DFT results

monoclinic PdCo2Pt5Ni2 (space group P2/m)
functional: DFT-PBEsol
density of states N(E) averaged over approximately E_F ± 0.2 eV: 1.181 states/eV per atom
spin polarization near E_F: -46.94 %
modulus of rigidity (Hill average): 104.0 GPa
Young's modulus E in the Hill approximation: 274.1 GPa
maximum local spin moment: 1.927 Bohr magnetons
Poisson's ratio (Voigt–Reuss–Hill average): 0.318

tetragonal WFeRu6 (space group P4/mmm), +3.38% shear strain between [001] and [110]
functional: DFT-r2SCAN
remark: not the ground state
density of states N(E) averaged over approximately E_F ± 0.4 eV: 1.101 states/eV per atom
maximum local spin moment: 2.945 Bohr magnetons
strain energy E_s: 9.308 meV atom⁻¹
stress in shear: 6.460 GPa

orthorhombic Sc2MnNi3 (space group Cmmm), +1.6% uniaxial strain along [001]
functional: WC
density of states N(E) averaged over approximately E_F ± 0.2 eV: 0.729 states/eV per atom
spin polarization near E_F: -27.53 %
maximum local spin moment: 3.323 Bohr magnetons

epsilon-triiron nitride, spins parallel
functional: DFT-HSE06
calculated electronic band gap: 0.00 eV

hexagonal CdO (cadmium(II) oxide) (space group P6_3mc)
functional: DFT-HSE06
calculated direct band gap: 1.036 eV
experiment: CdO (rock salt, Fm-3m): smallest direct gap = 2.3 eV

hexagonal CsYbS2 (space group P6_3/mmc)
functional: MACE-MPA-0 (machine-learned potential)
modulus of rigidity (Hill average): 4.32 GPa
Young's modulus E in the Hill approximation: 12.26 GPa
second-order elastic constant C11: 24.56 GPa
second-order elastic constant C12: 23.51 GPa
second-order elastic constant C13: 21.39 GPa
second-order elastic constant C33: 53.09 GPa

trigonal CsPdO6Br (space group P312), +2.25% biaxial strain in the (11-20) plane
functional: DD-r2SCANH
calculated direct band gap: 3.810 eV

trigonal Li14MnCuO9 (space group P3), +2% biaxial strain in the (0001) plane
functional: DFT-HSE06
remark: doubtful
calculated electronic band gap: 0.90 eV

hexagonal Y2SnN (space group P6_3/mmc)
functional: SG4
density of states N(E) averaged over approximately E_F ± 0.2 eV: 0.296 states/eV per atom

C6H3F5O3Se (space group P-1), at 1 GPa
functional: r2SCAN+D3(BJ)
remark: doubtful: two programs disagree under rVV10
(V − V_0)/V_0: -5.448 %

Ga5P2BiSb2 (space group R3m)
functional: SevenNet-0 (machine-learned potential)
lowest optical-branch frequency at the BZ center (negative for an imaginary mode): 27.21 1/cm

TiSi3O8 (space group P2/m), +1% biaxial strain in the (001) plane
functional: DFT-r2SCAN
d_max from O to its first coordination shell: 1.994 Å
out-of-plane strain normal to (001): -0.941 %

rhombohedral FeZnPb2O6 (space group R3), +3% uniaxial strain along [0001]
functional: DFT-r2SCAN
net spin moment: 0.22 μB per atom

tetragonal ZrPt5Co2 (space group I4/mmm), no spin
functional: DFT-r2SCAN
density of states N(E) averaged over approximately E_F ± 0.4 eV: 1.375 states/eV per atom
energy difference ΔE relative to the calculation started from ferromagnetic (FM) order: 819.1 meV per Co atom

elpasolite Cs2KCrF6
functional: DFT-HSE06
volume per atom: 18.7 Å3/atom
experiment: volume = 18.25 Å³/atom (diffraction)

AuRhO2 (space group R-3m), +5.4% shear strain between [1-100] and [0001]
functional: DFT-r2SCAN
strain energy E_s: 3.546 meV atom⁻¹
stress in shear: 1.663 GPa

rhombohedral ordered Ba0.8Ca0.2Te (space group R-3m), -1.5% biaxial strain in the (0001) plane
functional: DFT-r2SCAN
volume per atom: 40.9 Å3/atom

La3FeO6 (space group Cmc21)
functional: DFT-PBEsol
formation enthalpy: -3.01 eV per atom

rhombohedral Sc8ZrP6 (space group R-3), at 1.5 GPa
functional: DFT-PBEsol
second-order elastic constant C33: 77.86 GPa
second-order elastic constant C44: 70.43 GPa
Poisson's ratio (Voigt–Reuss–Hill average): 0.260
longitudinal wave velocity of the polycrystalline aggregate: 6.162 km s⁻¹
transverse acoustic velocity v_T in polycrystalline form: 3.511 km s⁻¹
Debye temperature (elastic): 432.2 K

As2Se3 (arsenic(III) selenide), freestanding sheet, -1.2% biaxial strain in its plane
functional: DFT-PBEsol
remark: without LO-TO splitting
highest phonon wavenumber at q = 0 (without LO–TO splitting): 259 1/cm

Ba4CuAuSb2 (space group P4/mmm)
functional: DFT-PBEsol
lowest optical-branch frequency at the BZ center (negative for an imaginary mode): 34.24 1/cm

hexagonal ordered Hf3Al0.5Ga0.5 (space group P-6m2)
functional: SevenNet-0 (machine-learned potential)
formation enthalpy: -0.25 eV per atom

hexagonal SrPdAl (space group P-62m)
functional: DFT-PBEsol
volume per atom: 21.7 Å3/atom

monoclinic Ba3MoO6 (space group C2/m)
functional: DFT (LDA)
remark: doubtful: it includes the strain energy of another functional's geometry
formation enthalpy: -2.99 eV per atom